r2SCAN with spin-orbit coupling gives ordered HgTe₀.₅S₀.₅ (P3₂21, No. 154) a spin splitting at the top of the valence band with the r2SCAN meta-GGA of 2 meV, a valence-band-edge Rashba constant calculated with r²SCAN of 0.05 eV Å, a proportion of spin along one axis at the top of the valence band (r2SCAN meta-GGA) of 96 %, an overall weight of one spin axis in the VB-edge spin texture with the r2SCAN meta-GGA of 34 % and a r2SCAN spin splitting at the conduction band minimum of 7 meV.

DFT (r2SCAN) predicts that Y2H3 (F-43m) has a crystal density of 4.27 g/cm^3, a cohesive energy of the solid of 3.72 eV per atom and a D(E_F) of 0.306 per eV per atom.

DFT (r2SCAN) predicts that YCu₂O₄ (I4₁/a, No. 88) has a crystal density of 6.12 g/cm^3, an energy above the convex hull of competing phases of -49 meV/atom and a cohesive energy of the solid of 5.23 eV per atom.

PBEsol, at 300 K with vibrations predicts that MgMo₂O₇ (R3̄, No. 148) has an atomic volume at 300 K with phonon contributions (PBEsol) of 20.17 Å^3/atom. In the lab, MgMo2O7 (P21/c) shows a volume of 15.68 Å³/atom (diffraction).

DFT (r2SCAN) gives LiCaAgC₄ (C2, No. 5) a net magnetization of 0.00 μ_B/atom.

r2SCAN+rVV10 gives Nd₃CNCl₂ (Cm, No. 8) a ΔE_f of -1.66 eV per atom.

r2SCAN+rVV10 gives TaI₃Br (P1̄, No. 2) a net magnetization of 0.00 μ_B/atom.

DFT (r2SCAN) gives NaCrVF₆ (Pc, No. 7) a calculated E_g (direct) of 0.92 eV.